DFT results

Al₂Si₃₄C₃₅O [Pm] by r2SCAN -> density 3.21 g/cm³, energy above competing phases 27 meV/atom, cohesive energy 6.38 eV/atom
Sr5Bi2O2 [Pbam], elements: metals by r2SCAN -> energy of the cheapest swap of two unlike atoms 7.53 eV
GaFe₂ [Pnma], (013) slab by r2SCAN -> surface energy 1.7 J/m²
ScS [P63/mmc] by r²SCAN+rVV10 -> formation energy -2.2 eV per atom; vs measured: ScS (Fm-3m): formation enthalpy -413 kJ/mol (powder, 298 K, mass-loss Knudsen effusion)